Computed values

crystal; space group; case; experiment; theory; remark; result
bismuthinite (Bi2S3); Pnma; -; -; vdW-DF-cx; -; net spin moment 0.00 μB per atom
MnBe2As2; P-3m1; -; -; DFT-r2SCAN; -; theoretical Eg 0.00 eV
BaSnO3; P6_3/mmc; -; "BaSnO3 (cubic perovskite, Pm-3m): smallest direct gap 3.1 eV (single crystal, optical transmission); BaSnO3 (perovskite, Pm-3m): band gap 3.1 eV"; DFT-HSE06; -; "theoretical lowest direct bandgap 3.52 eV; theoretical E_gap with SO coupling 3.52 eV"
U3Pt4; R-3; -; -; DFT-r2SCAN; -; mean atomic volume 21.2 Å3/atom
RuOsTe4; P2/m; -; -; r2SCAN+rVV10; -; "ρ 9.68 g/cm^3; E_hull (compound itself excluded from the hull) 0 meV per atom; cohesive energy (E_coh) 4.50 eV per atom"
Mg3Hg4Si3S13; P-43n; -; -; r2SCAN+rVV10; -; theoretical Eg 1.26 eV
Pd5Au4Sn; P-4m2; -; -; DFT-r2SCAN; -; ΔHf -0.26 eV per atom
Y2Co3Al9 (310); Cmcm; without spin polarization; -; DFT-r2SCAN; -; E_surf 1.70 J/m^2
BaNi2Pt6HgSi8; P1; -; -; DFT-PBEsol; -; "ρ 9.99 g/cm^3; E_hull (compound itself excluded from the hull) 72 meV per atom; DOS(EF) 0.19 per eV per atom"
SnSbO4; Cmmm; -; -; r2SCAN+rVV10; -; mean atomic volume 12.7 Å3/atom
Zn2Ga2S5; C2; -; -; DFT-r2SCAN; -; mean atomic volume 20.6 Å3/atom
Mg8Hg3Al2Se12S2; P-4m2; -; -; r2SCAN+rVV10; -; "shear elastic modulus 16 GPa; Young's modulus E 43 GPa"
Hg2CdTe3; Cc; -; -; r2SCAN+rVV10; -; "ρ 7.15 g/cm^3; E_hull (compound itself excluded from the hull) 4 meV per atom; cohesive energy (E_coh) 2.00 eV per atom"
Cs2Sn2S3; P63/mmc; -; -; r2SCAN+rVV10; -; net spin moment 0.00 μB per atom
Li3SiTe3; P-31m; -; -; r2SCAN+rVV10; -; "shear elastic modulus 7 GPa; Young's modulus E 19 GPa"
Sc3MoN4; P2/c; -; -; r2SCAN+rVV10; -; "maximum on-site magnetic moment 0.89 Bohr magnetons; saturation magnetic polarisation Js 0.00 T; energy advantage of parallel spin alignment over the best alternative arrangement -97 meV per magnetic atom"
Ni2GaO4; Fd-3m; -; -; DFT-r2SCAN; -; "shear elastic modulus 53 GPa; Young's modulus E 148 GPa"
BaAg7FeV7F48; Cm; -; -; DFT-r2SCAN; the magnetic order is undecided; net spin moment 0.06 μB per atom
MoRe2As7; I4/mmm; without spin polarization; -; r2SCAN+rVV10; -; theoretical lowest direct bandgap 1.20 eV
(NH4)2W3(S2)6S; P31m; -; -; HSE06+D3; -; ΔHf -0.36 eV per atom
RbCr2Te4; R-3m; -; -; r2SCAN+D4; -; ΔHf -0.60 eV per atom
Ta3RhGe2C; Fd-3m; -; -; DFT-r2SCAN; -; mean atomic volume 14.2 Å3/atom
Mg8Cd16Zn7PdO32; C2/m; -; -; r2SCANh; -; "theoretical E_gap with SO coupling 0.73 eV; ρ 7.08 g/cm^3; E_hull (compound itself excluded from the hull) 95 meV per atom"
Zn3(AsO4)2; P2_1/c; -; -; DFT-HSE06; -; "theoretical lowest direct bandgap 4.54 eV; theoretical E_gap with SO coupling 4.38 eV"
BiCu15MgZn8Ge7S32; P1; without spin polarization; -; r2SCANh; -; ΔHf -0.61 eV per atom
AcSBr (11-1); P2_1/c; -; -; r2SCAN+rVV10; -; E_surf 0.50 J/m^2
Ge3N4; I-43d; -; Ge3N4 (phase not stated): formation enthalpy -15.1 kcal/mol (298 K); DFT-r2SCAN; -; ΔHf -0.11 eV per atom
Zr3Ga2Ge3Te; Pmmn; -; -; DFT-r2SCAN; -; mean atomic volume 19.4 Å3/atom
pyrochlore Lu2Os2O7; -; -; -; DFT-r2SCAN; the magnetic order is undecided; "maximum on-site magnetic moment 0.99 Bohr magnetons; saturation magnetic polarisation Js 0.00 T"
LaOI (001); P4/nmm; -; -; DFT-r2SCAN; -; E_surf 0.03 J/m^2
Zn3SeO6; R-3; -; -; r2SCAN+rVV10; -; ΔHf -1.28 eV per atom
Sc2SeSCl2; P2/c; -; -; r2SCAN+D4; -; ΔHf -2.27 eV per atom